Computed values

We ran HSE06 on silver manganese titanium sulfide (AgMnTiS4) in Imma ((001)-plane biaxial strain: -1.5%) (remark: doubtful) and found that its calculated Eg (direct) is 0.372 eV.
We ran PBEsol on intermetallic InGa2 in I4/mmm (uniaxially strained by +3% along [100]) and found that its mean atomic volume is 20.5 Å³ per atom.
When C28H30O2S2 in P-1 is calculated with r2SCAN+D3(BJ), the mean atomic volume is 9.2 Å³ per atom. In the lab, C28H30O2S2 (P-1) shows a volume of 9.95 Å³/atom (293 K, diffraction).
We ran HSE06 on C4H7I2NTe2 in Cc (uniaxially strained by +3.6% along [001]) (remark: doubtful: the result may have an error that comes from the set-up or the analysis) and found that its longest I bond length in the first coordination shell is 3.674 Å.
We ran EAM (force field) on intermetallic Pt3Ag5 in R-3m and found that its mean atomic volume is 15.5 Å³ per atom.
When Na3Ba3As2Bi in P-62m (at 4.5 gigapascals) is calculated with HSE06, the unit cell dimension a is 7.904 Å, the unit-cell edge length c is 4.758 Å, the crystallographic density Dx is 5.417 g cm⁻³, the mean nearest-neighbour distance is 3.131 Å, the minimum distance from Bi to its nearest neighbors is 3.096 Å and the longest Bi bond length in the first coordination shell is 3.440 Å.
When manganese cobalt hafnium silicide (MnCoHfSi2) in I-4m2 is calculated with HSE12s, the calculated bandgap is 0.00 eV.
We ran PET-OMAD-S (machine-learned potential) on intermetallic Cd4LaZn in Pmma and found that its min. optical phonon freq. at Γ (imag. as negative) is 41.27 cm⁻¹.